DFT results

## anatase hafnium(IV) oxide (I41/amd, tetragonal), +3.6% shear strain between [110] and [001]
HSE06@PBE results
calculated energy band gap: 6.32 eV
measured: unstrained HfO2 (phase not stated): band gap 5.8 eV (approximate value)

## BeCd3S2Se2 (P3m1)
GW (G0W0 from PBEsol) results
calculated energy band gap: 1.67 eV

## FeCo3PtNi3 (P-4m2), +1.6% uniaxial strain along [001], other dimensions held
GGA-PBEsol results
calculated energy band gap: 0.00 eV

## LiAsO2 (R-3m)
HSE06@PBE results
calculated energy band gap: 2.10 eV

## SbVCl4I4 (Pmmm, orthorhombic)
PBE+D3(BJ) results
calculated energy band gap: 0.00 eV

## VFe2Sn (I4/mmm, tetragonal)
GGA-PBE results
calculated energy band gap: 0.00 eV

## Y2CoAl8 (P4/mmm, tetragonal)
rSCAN results
calculated energy band gap: 0.00 eV

## NaLiNb2O6 (R3, rhombohedral)
GGA-PBE results
calculated energy band gap: 3.24 eV

## α-quartz silicon(IV) oxide (P3221, trigonal), -3.6% uniaxial strain along [0001]
PBE+D3 results
calculated energy band gap: 5.80 eV
measured: unstrained SiO2 (quartz, P3121): band gap 9.0 eV (approximate)

## Y2Mn2AlSb (Amm2)
r²SCAN results
calculated energy band gap: 0.00 eV

## W3MoSe8 (Pmm2, orthorhombic)
GW (G0W0 from PBEsol) results
calculated energy band gap: 1.25 eV

## WMoS2Se2 (P-6m2, hexagonal), +0.5% uniaxial strain along [1-100]
B3LYP results
calculated energy band gap: 1.34 eV
measured: WMoS2Se2 (alloy, P63/mmc): optical gap 1.74 eV (nanostructure, UV-Vis absorbance)

## InGa3SeS3 (P3m1, trigonal)
optB88-vdW results
calculated energy band gap: 0.81 eV

## SrPbTi2O6 (I4mm, tetragonal), -0.75% uniaxial strain along [001]
HSE03 results
calculated energy band gap: 2.96 eV
measured: Pb0.5Sr0.5TiO3 (alloy): optical gap 3.55 eV (film)

## nickelous oxide (NiO) (R-3m, rhombohedral), +1.8% shear strain between [11-20] and [1-100]
GGA-PBE results
remark: doubtful
calculated energy band gap: 0.89 eV
measured: unstrained NiO (R-3m): band gap 4.0 eV (powder, O K-edge x-ray emission and absorption)

## Ba3P2O8 (R-3m)
PBE0@PBE results
calculated energy band gap: 7.89 eV